Calculated properties

- GeSi2Te6 (space group C2/c): Boltzmann equation in r²SCAN+rVV10 off-diagonal share of the lattice thermal conductivity at 300 K from r2SCAN Boltzmann transport 11.09 %, κL anisotropy (max/min) at 300 K from the r²SCAN phonon BTE 1.41, κ_lat along the lowest-conductivity axis (T = 300 K, BTE, r²SCAN) 0.79 W m-1 K-1, average frequency-normalised phonon linewidth at 300 K (Boltzmann transport, r2SCAN) 1.84 %, BTE-calculated mean phonon thermal conductivity κph at 300 K using the r²SCAN functional 0.92 W m-1 K-1
- MgCd2S3 (space group Cmc21): Boltzmann equation in r²SCAN+rVV10 off-diagonal share of the lattice thermal conductivity at 300 K from r2SCAN Boltzmann transport 1.00 %, κL anisotropy (max/min) at 300 K from the r²SCAN phonon BTE 1.23, κ_lat along the lowest-conductivity axis (T = 300 K, BTE, r²SCAN) 5.64 W m-1 K-1, average frequency-normalised phonon linewidth at 300 K (Boltzmann transport, r2SCAN) 1.30 %, BTE-calculated mean phonon thermal conductivity κph at 300 K using the r²SCAN functional 6.24 W m-1 K-1
- Zn2Ge3O8 (space group P4332): Boltzmann equation in r²SCAN off-diagonal share of the lattice thermal conductivity at 300 K from r2SCAN Boltzmann transport 4.66 %, κL anisotropy (max/min) at 300 K from the r²SCAN phonon BTE 1.00, κ_lat along the lowest-conductivity axis (T = 300 K, BTE, r²SCAN) 10.96 W m-1 K-1, average frequency-normalised phonon linewidth at 300 K (Boltzmann transport, r2SCAN) 1.44 %, BTE-calculated mean phonon thermal conductivity κph at 300 K using the r²SCAN functional 10.96 W m-1 K-1
- Mg4Te3Se (space group P-4m2): Boltzmann equation in r²SCAN+rVV10 off-diagonal share of the lattice thermal conductivity at 300 K from r2SCAN Boltzmann transport 1.00 %, κL anisotropy (max/min) at 300 K from the r²SCAN phonon BTE 1.24, κ_lat along the lowest-conductivity axis (T = 300 K, BTE, r²SCAN) 8.70 W m-1 K-1, average frequency-normalised phonon linewidth at 300 K (Boltzmann transport, r2SCAN) 0.80 %, BTE-calculated mean phonon thermal conductivity κph at 300 K using the r²SCAN functional 10.09 W m-1 K-1
- CdIn4As4Se (space group R3m): Boltzmann equation in r²SCAN+rVV10 off-diagonal share of the lattice thermal conductivity at 300 K from r2SCAN Boltzmann transport 1.39 %, κL anisotropy (max/min) at 300 K from the r²SCAN phonon BTE 1.32, κ_lat along the lowest-conductivity axis (T = 300 K, BTE, r²SCAN) 8.18 W m-1 K-1, average frequency-normalised phonon linewidth at 300 K (Boltzmann transport, r2SCAN) 1.41 %, r²SCAN+rVV10 κl,avg at T = 300 K 9.94 W m-1 K-1
- CrTiVS4 (space group Cm): Boltzmann equation in r²SCAN off-diagonal share of the lattice thermal conductivity at 300 K from r2SCAN Boltzmann transport 1.36 %, average frequency-normalised phonon linewidth at 300 K (Boltzmann transport, r2SCAN) 1.05 %
- K4ThO4 (space group C2/m): Boltzmann equation in r²SCAN off-diagonal share of the lattice thermal conductivity at 300 K from r2SCAN Boltzmann transport 5.79 %, κL anisotropy (max/min) at 300 K from the r²SCAN phonon BTE 2.75, r2SCAN phonon thermal conductivity κph in the direction of poorest heat conduction at 300 K 2.19 W m-1 K-1, average frequency-normalised phonon linewidth at 300 K (Boltzmann transport, r2SCAN) 3.52 %, BTE-calculated mean phonon thermal conductivity κph at 300 K using the r²SCAN functional 3.74 W m-1 K-1
- NdScO3 (space group Pnma): Boltzmann equation in r²SCAN off-diagonal share of the lattice thermal conductivity at 300 K from r2SCAN Boltzmann transport 7.93 %, κL anisotropy (max/min) at 300 K from the r²SCAN phonon BTE 1.13, κ_lat along the lowest-conductivity axis (T = 300 K, BTE, r²SCAN) 4.96 W m-1 K-1, mean fractional phonon linewidth ⟨Γ/ω⟩ at T = 300 K from r²SCAN 2.4 %, mean phonon thermal conductivity at 300 K calculated with the r2SCAN functional 5.21 W m-1 K-1
- CdAlSbS (space group R3m): Boltzmann equation in r²SCAN+rVV10 off-diagonal share of the lattice thermal conductivity at 300 K from r2SCAN Boltzmann transport 0.58 %, κL anisotropy (max/min) at 300 K from the r²SCAN phonon BTE 1.20, κ_lat along the lowest-conductivity axis (T = 300 K, BTE, r²SCAN) 8.82 W m-1 K-1, average frequency-normalised phonon linewidth at 300 K (Boltzmann transport, r2SCAN) 1.13 %, BTE-calculated mean phonon thermal conductivity κph at 300 K using the r²SCAN functional 9.98 W m-1 K-1
- MgZnSn2As4 (space group I-4): Boltzmann equation in r²SCAN+rVV10 off-diagonal share of the lattice thermal conductivity at 300 K from r2SCAN Boltzmann transport 0.72 %, κL anisotropy (max/min) at 300 K from the r²SCAN phonon BTE 1.02, κ_lat along the lowest-conductivity axis (T = 300 K, BTE, r²SCAN) 12.22 W m-1 K-1, average frequency-normalised phonon linewidth at 300 K (Boltzmann transport, r2SCAN) 0.81 %, r²SCAN+rVV10 κl,avg at T = 300 K 12.3 W m-1 K-1
- BaBe2P2 (space group I4/mmm): Boltzmann equation in r²SCAN+rVV10 off-diagonal share of the lattice thermal conductivity at 300 K from r2SCAN Boltzmann transport 2.00 %, κL anisotropy (max/min) at 300 K from the r²SCAN phonon BTE 1.61, κ_lat along the lowest-conductivity axis (T = 300 K, BTE, r²SCAN) 6.33 W m-1 K-1, average frequency-normalised phonon linewidth at 300 K (Boltzmann transport, r2SCAN) 1.40 %, r²SCAN+rVV10 κl,avg at T = 300 K 8.91 W m-1 K-1
- sapphire (aluminum(III) oxide): Boltzmann equation in r²SCAN off-diagonal share of the lattice thermal conductivity at 300 K from r2SCAN Boltzmann transport 1.71 %, κL anisotropy (max/min) at 300 K from the r²SCAN phonon BTE 1.10, κ_lat along the lowest-conductivity axis (T = 300 K, BTE, r²SCAN) 34.70 W m-1 K-1, average frequency-normalised phonon linewidth at 300 K (Boltzmann transport, r2SCAN) 0.73 %, BTE-calculated mean phonon thermal conductivity κph at 300 K using the r²SCAN functional 35.88 W m-1 K-1, average lattice thermal conductivity at 300 K for a grain size of 20 nm (r2SCAN) 12.71 W m-1 K-1 [experiment: thermal conductivity 36 W/(m K) (α, 300 K)]
- BaZn2O3 (space group Immm): Boltzmann equation in r²SCAN off-diagonal share of the lattice thermal conductivity at 300 K from r2SCAN Boltzmann transport 9.83 %, κL anisotropy (max/min) at 300 K from the r²SCAN phonon BTE 1.10, κ_lat along the lowest-conductivity axis (T = 300 K, BTE, r²SCAN) 3.94 W m-1 K-1, average frequency-normalised phonon linewidth at 300 K (Boltzmann transport, r2SCAN) 4.79 %, mean phonon thermal conductivity at 300 K calculated with the r2SCAN functional 4.09 W m-1 K-1
- germanium disulphide (GeS2) (space group P63mc): Boltzmann equation in r²SCAN+rVV10 off-diagonal share of the lattice thermal conductivity at 300 K from r2SCAN Boltzmann transport 1.43 %, κL anisotropy (max/min) at 300 K from the r²SCAN phonon BTE 7.01, κ_lat along the lowest-conductivity axis (T = 300 K, BTE, r²SCAN) 1.86 W m-1 K-1, average frequency-normalised phonon linewidth at 300 K (Boltzmann transport, r2SCAN) 2.38 %, mean phonon thermal conductivity κph at 300 K from r2SCAN (van der Waals interactions included for layered and chain compounds) 9.34 W m-1 K-1
- chalcopyrite CuGaTe2 (space group I-42d): Boltzmann equation in r²SCAN+rVV10 off-diagonal share of the lattice thermal conductivity at 300 K from r2SCAN Boltzmann transport 1.00 %, κL anisotropy (max/min) at 300 K from the r²SCAN phonon BTE 1.00, κ_lat along the lowest-conductivity axis (T = 300 K, BTE, r²SCAN) 13.14 W m-1 K-1, average frequency-normalised phonon linewidth at 300 K (Boltzmann transport, r2SCAN) 1.00 %, BTE-calculated mean phonon thermal conductivity κph at 300 K using the r²SCAN functional 13.15 W m-1 K-1 [experiment: thermal conductivity 8 W/(m K) (polycrystal, 295 K, laser flash with Dulong-Petit heat capacity)]
- Cu2CdSiTeS3 (space group Cm): Boltzmann equation in r²SCAN off-diagonal share of the lattice thermal conductivity at 300 K from r2SCAN Boltzmann transport 2.84 %, κL anisotropy (max/min) at 300 K from the r²SCAN phonon BTE 1.23, κ_lat along the lowest-conductivity axis (T = 300 K, BTE, r²SCAN) 3.11 W m-1 K-1, average frequency-normalised phonon linewidth at 300 K (Boltzmann transport, r2SCAN) 3.78 %, BTE-calculated mean phonon thermal conductivity κph at 300 K using the r²SCAN functional 3.44 W m-1 K-1